First-principles data

MEAM (force field) predicts that B19 PtV (+4.5% axial strain along [001] at fixed cross-section) has a lowest Γ-point phonon frequency excluding acoustic modes (imaginary reported as negative) of 76.48 cm⁻¹. DFT-LDA gives YAlO3 in Pnma an average volume per atom of 9.8 Å3/atom. Measurements on YAlO3 (P63/mmc) find a volume of 12.34 Å³/atom (diffraction). DFT (PBEsol) gives Au₃La₃SbP₂H₃ in R3 an average volume per atom of 18.1 Å3/atom. r2SCAN+D3(BJ)-ATM predicts that CdSrSSe in R3m has a formation enthalpy of -1.56 eV per atom. BEEF-vdW predicts that Zr3Sc2Zn in P4/mmm (remark: without LO-TO splitting) has a highest phonon wavenumber at q = 0 (without LO–TO splitting) of 187 cm⁻¹. PBEsol+SOC gives V₃N in P6₃22 (at the lattice parameters of Fe₃N) a N(E) within ~0.2 eV of E_F of 1.123 states/eV per atom. DFT-LDA predicts that CsTaOBr2Cl2 in C2 (remark: doubtful: it includes the strain energy of another functional's geometry) has an alloy formation enthalpy from the C2 parent compounds CsTaOCl₄ and CsTaOBr₄ of -6.863 meV atom⁻¹. DFT-LDA predicts that ZnCu₂GeSeSTe₂ in Cm (at the lattice parameters of Cu₂ZnSiSeSTe₂) has a calculated electronic band gap of 0.00 eV. HSE06+D3(BJ) predicts that Sn₂HfS₄Se₂ in Cm ((001) biaxial strain, ε = +2.4%) has an average volume per atom of 23.4 Å3/atom. PET-MAD-S 1.6 (machine-learned potential) predicts that 9R-barium metasilicate (-1.5% uniaxial deformation along [1-100]) has an E(ε) − E(0) of 2.000 meV atom⁻¹ and a uniaxial normal stress (compression negative) of -3.631 GPa. DFT (PBEsol) gives SnPb₃Se₂Te₂ in R3m a theoretical density of 7.916 g/cm^3, a mean nearest-neighbour (NN) spacing of 3.073 Å, an a-axis length of 4.407 Å, a lattice parameter c of 43.16 Å and a mean Sn-site bond distance (CN = 6) of 3.069 Å. r2SCAN+SOC predicts that Sn₃Cu₂Sc in P6/mmm has a calculated electronic band gap of 0.00 eV. PET-OMAD-S (machine-learned potential) gives Al₂InSc₃N₆ in P-3m1 a lowest Γ-point phonon frequency excluding acoustic modes (imaginary reported as negative) of 90.88 cm⁻¹, a direction-averaged lattice contribution to the thermal conductivity at 300 K of 10.23 W/(m K), a lattice thermal conductivity κ_⊥ (normal to c) at 300 K of 11.34 W/(m K), a lattice contribution to the c-axis thermal conductivity at 300 K of 8.020 W/(m K) and an average lattice thermal conductivity of the isotopically pure crystal at 300 K of 10.24 W/(m K). DFT (PBEsol) gives SnV3C2Ge2 in Pmm2 a N(E) within ~0.2 eV of E_F of 0.829 states/eV per atom, a DOS spin polarization near E_F of 2.85 % and a largest atomic spin magnetic moment of 0.842 Bohr magnetons. DFT (PBEsol) predicts that Na2YSbO4 in P2/m has a bulk modulus B_0 of 84 GPa. DFT-LDA gives RbO₃Br in R3m a formation enthalpy of -0.81 eV per atom. Measurements on it find a formation enthalpy of -367.3 kJ/mol, or -0.7614 eV/atom. r2SCAN0 gives Al₄P₂AsSb in R3m (pressure: 2 GPa) a calculated smallest valence-to-conduction band gap at the same k-point of 2.417 eV. BLYP predicts that Al₃RhPtRu in Amm2 has an average volume per atom of 15.3 Å3/atom. DFT (PBEsol) predicts that L12 Ag₃Au in Pm-3m has an average volume per atom of 16.7 Å3/atom. HSE06 hybrid DFT gives lead indium tantalate (Pb₂InTaO₆) in P4/mmm a calculated smallest valence-to-conduction band gap at the same k-point of 3.521 eV. DFT-LDA predicts that V2Te in P4/nmm has a lowest Γ-point phonon frequency excluding acoustic modes (imaginary reported as negative) of 25.32 cm⁻¹. DD-r2SCANH gives YSc5WO12 in P1 (+2% biaxial strain in the (001) plane) a calculated electronic band gap of 5.32 eV. HISS predicts that ordered Sn₀.₆Ge₀.₂Si₀.₂ in R3m (remark: doubtful: the gap is so narrow that the bands may be inverted) has a directionally averaged hole effective mass (harmonic mean) of 0.081 m_0. DFT (PBEsol) gives H₂MgO₂ in Cm an ε(0) of 6.8. Experimentally, H2MgO2 (brucite, P-3m1) has a static permittivity of 8.9. DFT-LDA predicts that K₃HCl₂ in P-3m1 has a directionally averaged hole effective mass (harmonic mean) of 4.594 m_0. MACE-MPA-0 (machine-learned potential) gives Ru₄Sr₂Si₂AsP in Amm2 (-1% uniaxial deformation along [010]) (remark: without LO-TO splitting) a highest phonon wavenumber at q = 0 (without LO–TO splitting) of 362 cm⁻¹. MS2 gives BaGeSb in P-6m2 (at the lattice parameters of BaGeAs) a N(E) within ~0.2 eV of E_F of 0.495 states/eV per atom. HSE06 hybrid DFT predicts that Al₄Ni₃Fe in P4/mmm ((100) biaxial strain, ε = -2.4%) has a lowest Γ-point phonon frequency excluding acoustic modes (imaginary reported as negative) of 127.5 cm⁻¹. HSEsol predicts that KInCl3 in R3 (+0.5% biaxial strain in the (0001) plane) has a calculated smallest valence-to-conduction band gap at the same k-point of 3.324 eV. r2SCAN meta-GGA predicts that BaSrGe in F-43m has an average volume per atom of 40.5 Å3/atom. r2SCAN meta-GGA predicts that Ga₄HgP₄S in R3m (remark: without LO-TO splitting) has a highest phonon wavenumber at q = 0 (without LO–TO splitting) of 387 cm⁻¹. LAK predicts that MgO in Fm-3m (+1% uniaxial strain along [001]) has a calculated electronic band gap of 5.87 eV. When unstrained MgO (rocksalt, Fm-3m) is measured, the band gap is 7.5 eV (approximate value).